DFT results

According to r2SCAN, CsNbB2O6 in Pmn21 has a bulk modulus K of 57 GPa.
At the r²SCAN+rVV10 with independent particles and HSE06's gap, at long wavelengths level, Al₂Ca₅Sb₆ in #55 shows a zero-frequency birefringence at the independent-particle level of 0.369 and an index of refraction n(λ → ∞) at the independent-particle level of 3.41.
According to r2SCAN, BiO₆Re₂ in #15 has a mean interband contribution to Im ε between 800 and 2500 nm of 12.6, a mean absorption cross section per unit volume of a small sphere in water at wavelengths from 700 to 1350 nm of 11.93 μm² per μm³ and a mean absorption cross section per unit volume of a small sphere in water at wavelengths from 400 to 700 nm of 13.8 μm² per μm³.
According to r²SCAN+rVV10, CrGeNb in #189 has a total magnetic moment per atom of 0.78 Bohr magnetons per atom.
At the r²SCAN+rVV10 level, the (110) surface of PoO2 in Fm-3m shows an IP of 5.13 eV.
According to PBEsol, with HSE06's band energies, NaZnP in P4/nmm has an electron mobility weighted by the density-of-states effective mass to the power 3/2 of 47 cm² V⁻¹ s⁻¹, a c-axis electron mobility (tetragonal, trigonal or hexagonal) of 25 cm² V⁻¹ s⁻¹ and a valley factor for n-type carriers of 2.1.
At the HSE06+D3 level, S₃Sb₄Te₃ in #160 shows a calculated smallest valence-to-conduction band separation at the same k-point of 0.38 eV, a density ρ of 6.08 g cm⁻³ and an energy above the convex hull of competing phases of 31 meV/atom.
According to HSE06+D3, CdZnSeS in R3m has a calculated E_gap of 1.71 eV. When Cd0.5Zn0.5S0.5Se0.5 (wurtzite, P63mc) is measured, the band gap is 2.45 eV (film, 300 K, optical transmission).
At the r2SCAN level, orthorhombic Cu₂S₄SiZn shows a bulk modulus K of 87 GPa.
According to r2SCAN, Y3InN in Pm-3m has a reflectance difference between polarizations at 633 nm of 0 points.
According to HSE06, on the structure from r²SCAN+U, CoCu₂O₅Si in #12 has a high-frequency dielectric constant of 3.55.
At the r2SCAN level, HgNTi₂ in #194 shows a density ρ of 9.10 g cm⁻³, an energy above the convex hull of competing phases of -34 meV/atom, an atomization energy per atom of 4.79 eV per atom and a density of states at the Fermi energy of 0.46 per eV per atom.